{"compound": "Na2EuScO4", "space_group": "No. 8", "method": "r2SCAN", "volume [Å^3/atom]": 13}
{"compound": "SrBe2TiO5", "space_group": "No. 160", "method": "r2SCAN", "magnetic moment [Bohr magnetons per atom]": 0.0}
{"compound": "Ca2Mn2NiSb4", "space_group": "No. 99", "method": "PBE", "largest atom-resolved magnetic moment [μB]": 3.57, "magnetisation μ0M [T]": 0.00, "abs(P(EF)) [%]": 0.0, "lowest energy among non-FM spin configurations, referenced to FM [meV per magnetic atom]": -218}
{"compound": "VWB2", "space_group": "No. 38", "method": "r2SCAN", "E_form [eV/atom]": -0.7}
{"compound": "Li3BO3", "space_group": "Cc", "method": "r2SCAN", "volume [Å^3/atom]": 9, "measured": "Li3BO3 (P21/c): volume = 8.74 Å³/atom (diffraction)"}
{"compound": "NaScS2", "space_group": "No. 166", "method": "r²SCAN+rVV10", "decomposition energy for release of solid S [eV per S atom]": 3.80, "first-step mass loss due to S release [%]": 12.1}
{"compound": "double perovskite Ba2HoRuO6", "method": "r2SCAN", "E_form [eV/atom]": -2.8}
{"compound": "CsTl2NbS4", "space_group": "No. 121", "method": "r²SCAN+rVV10", "E_form [eV/atom]": -1.0}
{"compound": "LaFe3(BO3)4 (lanthanum iron borate)", "space_group": "No. 155", "method": "PBE", "E_form [eV/atom]": -2.1}
{"compound": "inverse spinel magnesium indium sulfide", "space_group": "No. 74", "method": "DD-r²SCANH with spin-orbit coupling", "minimum direct energy gap less the fundamental gap with the dielectric-dependent hybrid DD-r²SCANH [eV]": 0.00}
{"compound": "Rb2MnCl5", "space_group": "P4/mmm", "system": "transition: Néel", "method": "PBE force theorem, mean field", "mean-field Néel temperature from the magnetic force theorem [K]": 421}
{"compound": "Li2SrCa2O4", "space_group": "R3m", "method": "r2SCAN", "E_form [eV/atom]": -2.7}